Computed values

CoNiPt2 in Cmmm by DFT (PBE) → mean atomic volume 13.5 Å^3/atom
Co2HfMoSi2 in Pmc21 by SevenNet-0 (machine-learned potential) → mean atomic volume 13.6 Å^3/atom
Bi2Na3PS6 in P-3m1 by MACE-MPA-0 (machine-learned potential) → mean atomic volume 22.7 Å^3/atom
CFeV in P3m1 by SevenNet-0 (machine-learned potential) (remark: without LO-TO splitting) → highest-frequency Γ mode without LO–TO splitting 531 cm⁻¹
HgCd2O3 in Cm by DFT (PBEsol) → ΔE_f -0.76 eV/atom
K3NiO4V in Cmcm by PBE+U → mean atomic volume 17.8 Å^3/atom
FePd3 in C2/m by PET-OMat-S (machine-learned potential) → mean atomic volume 14.0 Å^3/atom
HoIn2Ni9 in P4/mbm by DFT (PBE) → ΔE_f -0.22 eV/atom
ordered W0.5Mo0.5O3 in P4mm, +1.5% biaxial (001) strain at constant perpendicular cell length by rSCAN → calculated E_gap 0.30 eV
OPb, two-dimensional (2D) nanosheet by HSE06 hybrid DFT → calculated E_gap 3.59 eV
W2SeTe3, sheet, +3% uniaxial strain in its plane, at right angles to a shortest lattice vector by DFT (PBE) → in-plane lateral strain -0.465 %
AlAs3In3Sb in P3m1 by DFT (PBEsol) → elastic stiffness constant C44 21.23 GPa, isotropic Poisson ratio (VRH) 0.302, Vickers hardness (empirical model) 3.725 GPa, longitudinal acoustic velocity (polycrystalline average) 4.068 km/s, transverse acoustic velocity v_T in polycrystalline form 2.167 km/s, Debye temperature from elastic constants 236.4 K
Bi3Na in Pm-3m by DFT (PBEsol) → lowest ω_opt(Γ) (< 0 if imaginary) 42.14 cm⁻¹
GeSb4SnTe8 in Cm, biaxially strained by -2.4% in the (001) plane by DFT (PBEsol) → calculated E_gap 0.00 eV
h-BN in P63/mmc, +2% biaxial strain in the (0001) plane by GW (G0W0 from LDA) → calculated E_gap 4.73 eV; vs lab value: unstrained BN (hexagonal, P63/mmc): band gap 5.8 eV (direct)
ordered Hf0.5Ti0.5O2 in F-43m by DFT (PBE) → ε_s 5.0; vs lab value: Hf0.5Ti0.5O2 (alloy, Pbcn): static permittivity 33 (293 K, dielectric measurement at 1 kHz)